Computed values

According to GW (G0W0 from PBEsol), disilicon dinitride oxide in No. 36 has a theoretical bandgap of 7.14 eV.

According to PET-MAD-S 1.6 (machine-learned potential), PbSi3Ge4 in R3m (-1.5% biaxial strain in the (0001) plane) has an E(ε) − E(0) of 4.609 meV/atom and a mean in-plane stress (negative in compression) of -2.102 GPa.

At the PET-OMat-S (machine-learned potential) level, Ca1 Cu2 Sn1 in No. 123 shows a Hill shear modulus of 26.76 GPa, an isotropic Young's modulus in the Voigt–Reuss–Hill (VRH) scheme of 69.54 GPa, a C11 of 98.60 GPa, a C12 of 34.78 GPa, a C13 of 44.03 GPa and a C33 of 77.61 GPa.

According to MACE-MPA-0 (machine-learned potential), Al2 Au1 Ga1 La1 in No. 44 (remark: without LO-TO splitting) has a highest-frequency Γ mode without LO–TO splitting of 319 cm^-1.

According to HSE06, SrMo2Si2C in P4/mmm has a C33 of 236.4 GPa, a C44 of 95.42 GPa, a Poisson's ratio from the Hill-averaged bulk and shear moduli of 0.208, a polycrystalline longitudinal sound velocity of 7.204 km/s, a polycrystalline shear wave velocity of 4.376 km/s and a Debye characteristic temperature from elastic data of 567.5 K.

According to r2SCAN, LiMgPtSb in F-43m has a unit-cell parameter a of 6.480 Å, a crystallographic density Dx of 8.496 g/cc and an average nearest-neighbor distance ⟨dNN⟩ of 2.806 Å. Experiment gives LiMgPtSb (F-43m) a = 6.308 Å (filled zincblende type).

According to PBEsol, Cr3 Ti1 W2 in No. 38 has a theoretical bandgap of 0.00 eV.

According to HSE06, Cd3 Ni2 in No. 164 (lattice fixed to that of Pd₂Cd₃) has a frequency of the lowest Γ-point optical mode (negative values denote imaginary frequencies) of 73.55 cm^-1.

According to HSE06, Al3 Co4 Sn1 in No. 123 (lattice fixed to that of Co₄Al₃Ge) (remark: doubtful; without LO-TO splitting) has a highest-frequency Γ mode without LO–TO splitting of 428 cm^-1.

According to PET-OMat-S (machine-learned potential), Ca1 Cu1 Ga2 Si1 in No. 44 has a bulk modulus B of 69 GPa.

At the PET-OMAD-S (machine-learned potential) level, PdGaSn in F-43m shows a Hill shear modulus of 20.27 GPa, an isotropic Young's modulus in the Voigt–Reuss–Hill (VRH) scheme of 56.68 GPa, a C11 of 116.5 GPa, a C12 of 80.99 GPa, a C44 of 22.13 GPa and a Poisson's ratio from the Hill-averaged bulk and shear moduli of 0.398.

According to PBEsol, Al2 B3 N5 in No. 119 (at 5 gigapascals) has a volume of 7.4 Å3/atom.

According to HSE12, Sr3Ca3Ag4Zn2 in C2/m has a DOS within ~0.4 eV of EF of 0.626 states/eV per atom and a formation energy referenced to the Cmmm phases of Ca₃Ag₂Zn and Sr₃Ag₂Zn of 15.66 meV/atom.

According to N12, Ca4PAsI2 in P2/m (remark: doubtful: it includes the strain energy of another functional's geometry) has a formation energy per atom of -1.26 eV atom⁻¹.

At the r2SCAN level, C49 TiSi2 in Cmcm (+2% biaxial strain in the (100) plane) shows a unit-cell parameter a of 3.489 Å, a b of 13.78 Å, a c of 3.636 Å, a crystallographic density Dx of 3.952 g/cc, an average nearest-neighbor distance ⟨dNN⟩ of 2.506 Å and a shortest center-to-vertex distance in the Ti coordination polyhedron of 2.604 Å. Measurements on TiSi2 (Cmcm) find a = 3.55, b = 13.49, c = 3.55 Å (film, X-ray diffraction, on the paper's own axes). Measurements on unstrained TiSi2 (C49, Cmcm) find a density of 3.85 g/cm³ (X-ray).

According to PBEsol, Au1 Ga1 In2 O6 in No. 2 has a conduction-band effective mass of 0.22 m_0.